Computed values

[PBE0@PBE] GeSi5N8 (Pm), +2.25% [001]/[010] shear strain: calculated smallest direct gap = 6.372 eV
[SCAN] TiMoN2 (P3m1) (remark: doubtful: it includes the strain energy of another functional's geometry): ΔHf = -1.11 eV per atom
[PBE] Cu3In2AlO6 (C2/m), under an applied pressure of 6 GPa (remark: doubtful: the result may have an error that comes from the set-up or the analysis): distance from oxygen to the furthest atom in its first coordination sphere = 2.173 Å
[r²SCAN] InAlPAs (P3m1), (0001) in-plane biaxial strain of -1%: calculated smallest direct gap = 1.781 eV
[PBEsol] Ga3PSb2 (Imm2), (010) in-plane biaxial strain of -2.4% (remark: without LO-TO splitting): highest phonon wavenumber at q = 0 (without LO–TO splitting) = 356 cm^-1
[PBE+rVV10L] metallic rhodium: mean atomic volume = 13.9 Å3/atom [measured: volume = 13.75 Å³/atom (diffraction)]
[PW91] Sn3N4 (P31c): calculated smallest direct gap = 0.385 eV [measured: Sn3N4 (γ, spinel, Fd-3m): band gap = 1.55 eV]
[PBEsol] Mo2NbN3 (P-6), under uniaxial strain of -1.5% in the [0001] direction: density of states within about 0.2 eV of the Fermi energy = 0.786 states/eV per atom, E_strain = 3.696 meV atom⁻¹, axial stress under uniaxial loading (tensile positive) = -7.023 GPa
[PBE] magnesium aluminum oxide (R3m), (0001) in-plane biaxial strain of -0.5%: directionally averaged hole effective mass (harmonic mean) = 1.762 m_e, E_strain = 0.740 meV atom⁻¹, avg. in-plane stress (+ = tension) = -2.142 GPa
[LDA] B1 lead(II) selenide, relaxed from the rocksalt structure: relative energy vs. the Cmcm polymorph = -52.80 meV atom⁻¹
[HSE06@PBE] CaZrCSe (P3m1): calculated bandgap energy = 2.05 eV
[PBE+D3(BJ)] ReSSe (P-3m1): elastic stiffness coefficient c33 = 69.43 GPa, elastic stiffness coefficient c44 = 16.75 GPa, Voigt-Reuss-Hill Poisson ratio ν_VRH = 0.264
[PBEsol] HT-lithium cobaltate, under uniaxial strain of +4.5% in the [0001] direction (remark: without LO-TO splitting): highest phonon wavenumber at q = 0 (without LO–TO splitting) = 574 cm^-1 [measured: unstrained LiCoO2 (rhombohedral layered, R-3m): highest zone-centre phonon = 595 cm⁻¹ (Raman spectroscopy)]
[PBEsol] L21 ZrCo2Sn: mean atomic volume = 14.9 Å3/atom [measured: volume = 15.13 Å³/atom (diffraction)]
[PBEsol] titania (P42/nmc), keeping the HfO2 lattice: lowest ω_opt(Γ) (< 0 if imaginary) = -124.0 cm^-1, one-third of the trace of the high-frequency dielectric tensor = 8.716, static refractive index n(0) averaged over directions = 2.952, linear birefringence (e-ray index minus o-ray index) = -0.582 [measured: unstrained TiO2 (phase not stated): refractive index = 2.7 (in the visible); unstrained TiO2 (rutile, P42/mnm): electronic permittivity = 7, size of the birefringence = 0.287 (visible)]
[PBEsol+D3(BJ)] Mg2Cd2S3Se (Cmmm), (010) in-plane biaxial strain of +2% (remark: without LO-TO splitting): highest phonon wavenumber at q = 0 (without LO–TO splitting) = 296 cm^-1
[PBEsol] spinel copper(II) gallate: mean atomic volume = 10.4 Å3/atom
[PET-MAD-S 1.6 (machine-learned potential)] CsGeI2Br (Pmmm), under uniaxial strain of -1% in the [100] direction: mean atomic volume = 39.0 Å3/atom
[CHGNet 0.3.0 (machine-learned potential)] Ba2NiVO6 (P4/mmm) (remark: without LO-TO splitting): highest phonon wavenumber at q = 0 (without LO–TO splitting) = 619 cm^-1
[r²SCAN] In3Al2P4Sb (P1), keeping the In3Al2As4Sb lattice: calculated bandgap energy = 0.76 eV
[PBE] BST 50/50 (I4mm), (001) in-plane biaxial strain of +2.4%: E_strain = 12.49 meV atom⁻¹, avg. in-plane stress (+ = tension) = 6.261 GPa
[SevenNet-0 (machine-learned potential)] BaSrAl8 (Cmmm), under uniaxial strain of +0.8% in the [100] direction: mean atomic volume = 23.2 Å3/atom
[PBEsol] Cd2Zn6S6TeSe (Pm), +3% biaxial strain in the (100) plane, other dimensions held: average nearest-neighbor distance = 2.416 Å, shortest Te–neighbor distance in the first coordination shell = 2.589 Å, distance from tellurium to the furthest atom in its first coordination sphere = 2.645 Å
[SevenNet-0 (machine-learned potential)] CdPbSi2O7 (C2): ΔHf = -1.97 eV per atom